First-principles data

| compound | space group | system | experiment | theory | remark | result |
|---|---|---|---|---|---|---|
| Nb3Sn | No. 221 | ε_biax = -1% in the (111) plane | - | PW91 | - | density of states within about 0.2 eV of the Fermi level 1.023 states/eV per atom; energy relative to the unstrained cell 3.266 meV/atom; mean in-plane stress, positive in tension -3.105 GPa |
| ordered KCl0.5I0.5 | No. 166 | - | - | PBEsol | - | lowest optical phonon at the zone centre (negative if imaginary) 74.31 cm⁻¹ |
| antiperovskite Ca3PbO | - | - | - | MACE-MPA-0 (machine-learned potential) | - | bulk modulus 53 GPa |
| In2AlN3 | No. 36 | ε_biax = +3% in the (001) plane | - | PBE | - | lattice constant a 3.503 Å; lattice constant b 18.44 Å; lattice constant c 5.397 Å; density 5.688 g/cm³; mean distance to the nearest neighbour 2.068 Å; shortest distance from Al to its first shell of neighbours 1.919 Å |
| CoNiIn2 | No. 123 | -2.4% biaxial strain in (001), no Poisson relaxation | - | PBEsol | without LO-TO splitting | top optical phonon 219 cm⁻¹ |
| zinc-blende CdS | - | - | CdS (P63mc): Young's modulus 45 GPa; CdS (hexagonal, P63mc): shear modulus 15 GPa (293 K, polycrystal average from single-crystal data), Poisson's ratio 0.38 (293 K, polycrystal average from single-crystal data) | MACE-MPA-0+D3(BJ) (machine-learned potential) | - | shear modulus (Hill average) 12.13 GPa; Young's modulus (Hill average) 33.96 GPa; elastic constant C11 63.15 GPa; elastic constant C12 53.62 GPa; elastic constant C44 22.22 GPa; Poisson's ratio (Hill average) 0.400 |
| YScIn2N4 | No. 5 | - | - | PBE | - | energy of formation -0.7 eV per atom |
| YScBN3 | P3m1 | - | - | r2SCAN | doubtful: it includes the strain energy of another functional's geometry | energy of formation -0.7 eV per atom |
| CoBiVO5 | No. 2 | - | - | PBE+U | - | volume 14 Å³ per atom |
| Rb2WTlF6 | No. 225 | - | - | PET-MAD-S 1.6 (machine-learned potential) | - | volume 20 Å³ per atom |
| Sc2Ge2Te5 | No. 164 | ε_biax = -2.4% in the (0001) plane | - | rev-vdW-DF2 | - | lattice constant a 4.069 Å; lattice constant c 17.35 Å; density 5.828 g/cm³; mean distance to the nearest neighbour 2.894 Å; shortest distance from Te to its first shell of neighbours 2.825 Å; longest distance from Te to its first shell of neighbours 3.039 Å |
| ZrSe2 | No. 14 | - | - | MACE-MPA-0 (machine-learned potential) | - | energy relative to the P42/nmc structure -152.1 meV/atom |
| Mo3Ni | No. 221 | - | - | PBE | - | elastic constant C44 132.4 GPa; Poisson's ratio (Hill average) 0.360; longitudinal speed of sound in a polycrystal 5.877 km/s; transverse speed of sound in a polycrystal 2.749 km/s; elastic Debye temperature 376.9 K |
| high quartz (SiO2) | - | ε_biax = +2.4% in the (0001) plane | unstrained SiO2 (amorphous, fused silica): band gap 8.9 eV | HSE06@PBE | - | computed band gap 7.4 eV |
| Te-I | - | ε_biax = +2.4% in the (0001) plane | unstrained Te (P3121): band gap 0.33 eV | HSE06 | doubtful: the step to a band edge, which was taken from another method's bands, may not hold here | computed band gap 0.6 eV |
| ordered MnSe0.5Te0.5 | No. 21 | -2% [001] uniaxial strain | - | PBEsol | - | lattice constant a 5.844 Å; lattice constant b 6.026 Å; lattice constant c 5.802 Å; density 5.144 g/cm³; mean distance to the nearest neighbour 2.508 Å; shortest distance from Te to its first shell of neighbours 2.646 Å |
| InN | - | ε_biax = -1.2% in the (11-20) plane | - | MACE-MPA-0 (machine-learned potential) | - | energy relative to the unstrained cell 2.745 meV/atom; mean in-plane stress, positive in tension -2.260 GPa |
| VTaSi2 | No. 25 | - | - | MACE-MPA-0 (machine-learned potential) | doubtful: it relaxed to a cell whose proportions differ from the given one's by over 8% | bulk modulus 170 GPa |
| Al4B3P7 | No. 8 | - | - | HSE06@PBE | - | computed smallest direct gap 1.673 eV |
| WTaSiN | Pmm2 | - | - | SevenNet-0 (machine-learned potential) | doubtful: it relaxed to a cell whose proportions differ from the given one's by over 8% | energy of formation -0.3 eV per atom |
| KSrI3 | Pm-3m | at 1.5 GPa | - | GW (G₀W₀@PBE) | - | computed band gap 4.9 eV |
| SrYNi2O5 | No. 123 | - | - | PBE+U | - | largest spin moment on one atom 1.590 μB |
| LiAg7 | No. 225 | fixed LiPd7 cell | - | PBEsol | - | computed band gap 0.0 eV |
| B2 NiMn | - | 4 GPa | NiMn (L1_0, P4/mmm) at ambient pressure: band gap 0 eV (a metal, no gap) | PBEsol | - | computed band gap 0.0 eV |